Within DFT (r2SCAN), Cs2NaAsBr2Cl4 [#139] is found to have a calculated E_g (direct) of 3.298 eV.

Within hybrid DFT (HSE06), HfSnO4 [#15] ((100) plane strained biaxially by +1.5%, remaining dimensions unchanged) is found to have a calculated E_g (direct) of 4.760 eV.

CuAgGa2Se2Te2 [#1] was studied in DFT (PBEsol), where its calculated E_g (direct) equals 0.166 eV.

Within DFT (r2SCAN), AlInGa2N2As2 [#6] (under biaxial strain of +3% in the (001) plane) is found to have a calculated E_g (direct) of 0.272 eV.

CuIn4AlTe8 [#111] was studied in hybrid DFT (HSE06), where its calculated E_g (direct) equals 1.178 eV.

Within HISS, Ca2LaTaO6 [#12] is found to have a calculated E_g (direct) of 5.925 eV.

MgAlGaSnAs4 [#82] (at 3 GPa) was studied in hybrid DFT (HSE06), where its calculated E_g (direct) equals 1.786 eV.

Cu4SnGeS6 [#8] was studied in hybrid DFT (HSE06), where its calculated E_g (direct) equals 0.717 eV.

Within DFT (r2SCAN), HgZn3Se2Te2 [Pm] is found to have a calculated E_g (direct) of 0.499 eV.

Within DD-r2SCANH, MgZn2O3 [#186] is found to have a calculated E_g (direct) of 4.375 eV. As measured, MgZn2O3 (alloy, P63mc) has a band gap of 3.99 eV (film, optical transmission).

barium sulphite (BaSO3) [#11] (using the BaSeO3 cell parameters) was studied in DD-r2SCANH, where its calculated E_g (direct) equals 7.606 eV.

Within DFT (r2SCAN), BeSnSb2 [#122] is found to have a calculated E_g (direct) of 0.508 eV.